Calculated properties

At the r²SCAN+U level, monoclinic CaNi₃O₆ (C2/m) shows a calculated E_g^dir of 0.96 eV.
According to HSE06 hybrid DFT, monoclinic CsRbBe₂O₃ (C2/m) has a calculated E_g^dir of 3.75 eV.
According to r²SCANh, orthorhombic Cs₂HfS₃ (Cmcm) has a calculated E_g^dir of 3.01 eV, a calculated E_g (with SOC) of 3.01 eV, a ρ of 4.45 g/cm^3 and an E_hull (compound itself excluded from the hull) of -82 meV per atom.
According to r²SCAN+D4, monoclinic CH₃SeCl₃ (C2/m) has a calculated E_g^dir of 3.14 eV.
According to HSE06 hybrid DFT, monoclinic RbTlPbS₂ (P2₁/m) has a calculated E_g^dir of 1.60 eV.
At the HSE06 hybrid DFT level, Ba3As6P8 (C2/m) shows a calculated E_g^dir of 1.90 eV.
At the HSE06 hybrid DFT level, hexagonal NbSeCl (P6₃mc) shows a calculated E_g^dir of 1.95 eV.
According to HSE06 hybrid DFT, Al3AsO6 (R-3) has a calculated E_g^dir of 6.00 eV.
According to HSE06 hybrid DFT, Ca2MgTeO6 (P21/c) has a calculated E_g^dir of 5.34 eV.
According to r²SCAN+U, tetragonal manganese(III) orthophosphate (MnPO₄) (I4̄) has a calculated E_g^dir of 2.43 eV.
At the HSE06 hybrid DFT level, KGe3AsS5 (P1) shows a calculated E_g^dir of 2.23 eV.
At the DFT (PBE) level, cubic PtIn₆Ge₂O₉ (Fm3̄m) shows a calculated E_g^dir of 1.57 eV.
According to HSE06 hybrid DFT, tetragonal MgCd₂ZnPo₄ (I4̄2m) has a calculated E_g^dir of 0.67 eV.
According to HSE06 hybrid DFT, trigonal Ta₃TeI₄Br₃ (P3m1) has a calculated E_g^dir of 1.44 eV.
According to r²SCAN+rVV10, KCaScS3 (P21/m) has a calculated E_g^dir of 1.28 eV.
When HfNCl (R-3m) is measured, the smallest direct gap is 4.0 eV (powder, optical spectroscopy). At the HSE06 hybrid DFT level, trigonal hafnium chloronitride (HfNCl) (P3m1) shows a calculated E_g^dir of 4.88 eV.